L12 TiIr3 (space group Pm-3m), at 2 GPa
functional: HSE12
electronic DOS in a window of about ±0.2 eV centered on the Fermi energy: 0.413 states/eV per atom
average Fermi velocity: 6.344 10⁵ m/s

Si₅GeSn₄ (space group R3m), under 4 GPa
functional: optB86b-vdW
electronic DOS in a window of about ±0.2 eV centered on the Fermi energy: 0.027 states/eV per atom

CdMgBa₄ (space group P4/mmm)
functional: WC+SOC
electronic DOS in a window of about ±0.2 eV centered on the Fermi energy: 1.068 states/eV per atom

NiAs-type NbS (space group P63/mmc)
functional: OFR2
electronic DOS in a window of about ±0.2 eV centered on the Fermi energy: 0.685 states/eV per atom
average Fermi velocity: 5.340 10⁵ m/s

Al₃Au₂PtTi₂Hf (space group Amm2)
functional: optB88-vdW
electronic DOS in a window of about ±0.2 eV centered on the Fermi energy: 0.479 states/eV per atom

Ga₅FeHf (space group P4/mmm), uniaxial [100] strain of -3.6%
functional: HSE12s
electronic DOS in a window of about ±0.2 eV centered on the Fermi energy: 0.234 states/eV per atom
energy relative to the unstrained structure: 14.46 meV/atom
σ (uniaxial, tension positive): -8.385 GPa

GaAu₂Ti (space group P6₃/mmc)
functional: GGA-PBEsol
electronic DOS in a window of about ±0.2 eV centered on the Fermi energy: 0.691 states/eV per atom
G_Hill: 42.77 GPa
Young's modulus (Voigt–Reuss–Hill average): 117.2 GPa
stiffness matrix element C11: 210.0 GPa
stiffness matrix element C12: 137.7 GPa
stiffness matrix element C13: 103.3 GPa

Tl₂O₂ClI (space group Pmm2), ε_biax = +2.4% in the (001) plane
functional: DFT-LDA
electronic DOS in a window of about ±0.2 eV centered on the Fermi energy: 0.158 states/eV per atom

RbF₂ (space group I4/mmm), same cell size and shape as CsF₂
functional: HSE
electronic DOS in a window of about ±0.2 eV centered on the Fermi energy: 0.977 states/eV per atom
average Fermi velocity: 2.185 10⁵ m/s

ScMg₆Ca (space group P6̄m2)
functional: HSE
electronic DOS in a window of about ±0.2 eV centered on the Fermi energy: 0.668 states/eV per atom

NbTaCSe₂ (space group P3m1)
functional: HISS
electronic DOS in a window of about ±0.2 eV centered on the Fermi energy: 0.189 states/eV per atom

TaNbGe2Si2 (space group C2/m)
functional: GGA-PBEsol
electronic DOS in a window of about ±0.2 eV centered on the Fermi energy: 0.287 states/eV per atom
G_Hill: 138.5 GPa
Young's modulus (Voigt–Reuss–Hill average): 328.0 GPa
intraband plasma frequency ωp (isotropic average): 5.362 eV
ρ0λ averaged over transport directions: 13.60 10⁻¹⁶ Ω m²
Poisson's ratio (Hill): 0.184

ZnRh₂Ba (space group R3̄m)
functional: HSE
electronic DOS in a window of about ±0.2 eV centered on the Fermi energy: 0.321 states/eV per atom
average Fermi velocity: 5.034 10⁵ m/s

AlGa₂ZnBa (space group I4̄m2), +2% strain along [001], no Poisson relaxation
functional: r²SCAN
electronic DOS in a window of about ±0.2 eV centered on the Fermi energy: 0.316 states/eV per atom
energy relative to the unstrained structure: 2.394 meV/atom
σ (uniaxial, tension positive): 1.685 GPa

Ga₃IrLa (space group I4mm)
functional: r²SCAN
electronic DOS in a window of about ±0.2 eV centered on the Fermi energy: 0.540 states/eV per atom

Zn₂Ti₂C (space group R3̄m)
functional: HSE12s+SOC
electronic DOS in a window of about ±0.2 eV centered on the Fermi energy: 0.337 states/eV per atom

TaNb2W2Ti (space group Cmmm)
functional: DFT-LDA
electronic DOS in a window of about ±0.2 eV centered on the Fermi energy: 1.157 states/eV per atom

ZnAu₂Ba₂ (space group Immm)
functional: TM
electronic DOS in a window of about ±0.2 eV centered on the Fermi energy: 0.504 states/eV per atom

PtSnGe (space group F4̄3m)
functional: SOGGA
electronic DOS in a window of about ±0.2 eV centered on the Fermi energy: 0.399 states/eV per atom
average Fermi velocity: 7.660 10⁵ m/s
G_Hill: 19.00 GPa
Young's modulus (Voigt–Reuss–Hill average): 54.22 GPa
stiffness matrix element C11: 157.9 GPa
stiffness matrix element C12: 106.2 GPa

IrPtAl4 (space group C2/m)
functional: r2SCAN+SOC
electronic DOS in a window of about ±0.2 eV centered on the Fermi energy: 0.242 states/eV per atom

InPd₃Mg₄ (space group P4/mmm)
functional: vdW-DF-C09
electronic DOS in a window of about ±0.2 eV centered on the Fermi energy: 0.349 states/eV per atom

L12 FeNi₃ (space group Pm3̄m)
functional: GGA-PBEsol
electronic DOS in a window of about ±0.2 eV centered on the Fermi energy: 0.732 states/eV per atom
average Fermi velocity: 3.262 10⁵ m/s
spin polarisation of the electronic states near the Fermi level: -59.26 %
maximum local spin moment: 2.871 Bohr magnetons
experiment: ordered moment 2.75 μB (for Fe, neutron diffraction)

InAgSr (space group Imm2), -2.25% biaxial strain in (001), no Poisson relaxation
functional: r2SCAN+rVV10
electronic DOS in a window of about ±0.2 eV centered on the Fermi energy: 0.527 states/eV per atom
energy relative to the unstrained structure: 9.679 meV/atom
mean in-plane normal stress in the tension-positive convention: -2.683 GPa

MgRuAs (space group P4/nmm)
functional: DFT-LDA
electronic DOS in a window of about ±0.2 eV centered on the Fermi energy: 0.558 states/eV per atom

NiVEuAs₂ (space group I4̄m2)
functional: GGA-PBEsol
electronic DOS in a window of about ±0.2 eV centered on the Fermi energy: 0.777 states/eV per atom
spin polarisation of the electronic states near the Fermi level: 73.65 %
G_Hill: 38.24 GPa
Young's modulus (Voigt–Reuss–Hill average): 99.02 GPa
stiffness matrix element C11: 147.6 GPa
stiffness matrix element C12: 62.30 GPa

Zr₂Lu₃Sc (space group P6̄2m)
functional: optB88-vdW
electronic DOS in a window of about ±0.2 eV centered on the Fermi energy: 1.504 states/eV per atom

AgNi₆Sb (space group P6̄m2)
functional: HSE
electronic DOS in a window of about ±0.2 eV centered on the Fermi energy: 0.225 states/eV per atom
spin polarisation of the electronic states near the Fermi level: -18.57 %
maximum local spin moment: 0.833 Bohr magnetons

Cu₂Ni₂Ge (space group P3̄m1)
functional: r²SCAN
electronic DOS in a window of about ±0.2 eV centered on the Fermi energy: 0.536 states/eV per atom
intraband plasma frequency ωp (isotropic average): 6.166 eV
ab-plane unscreened plasma frequency: 6.366 eV
Drude plasma frequency for light polarized along c: 5.746 eV
ρ0λ averaged over transport directions: 7.905 10⁻¹⁶ Ω m²
(ρλ)_ab: 7.538 10⁻¹⁶ Ω m²

Rh₃Ir (space group I4/mmm)
functional: HSE
electronic DOS in a window of about ±0.2 eV centered on the Fermi energy: 0.830 states/eV per atom
average Fermi velocity: 6.572 10⁵ m/s

Mo3Ru (space group P2/m), on the lattice of Mo3Ag
functional: optB88-vdW
electronic DOS in a window of about ±0.2 eV centered on the Fermi energy: 1.215 states/eV per atom
average Fermi velocity: 3.749 10⁵ m/s

Cu3Au-type Pt₃Zr, ε_biax = -1.5% in the (001) plane
functional: r2SCAN+rVV10
electronic DOS in a window of about ±0.2 eV centered on the Fermi energy: 0.129 states/eV per atom
energy relative to the unstrained structure: 9.074 meV/atom
mean in-plane normal stress in the tension-positive convention: -6.194 GPa

Al₃Ir₅ (space group Cmmm)
functional: v2-sregTM
electronic DOS in a window of about ±0.2 eV centered on the Fermi energy: 0.683 states/eV per atom